Simulation summary

| Crystal | Space group | Functional | Result | experiment |
|---|---|---|---|---|
| TiCrSi4 | F222 | r²SCAN | volume 12.9 Å³ per atom | - |
| Ga2ZnCu2Te5 | C2, #5 | r²SCAN | formation energy -0.38 eV per atom | - |
| RbSbS2 | P-1, #2 | r²SCAN | hole mass in the heaviest direction 12.491 mₑ; holes' distance to the next band at their edge 0.14 eV; greatest mass of either carrier in any direction 12.49 mₑ | - |
| Ruddlesden-Popper strontium orthotitanate | I4/mmm, #139 | HSE | computed band gap 3.57 eV | band gap = 3.5 eV (powder, UV-Vis against BaSO4) |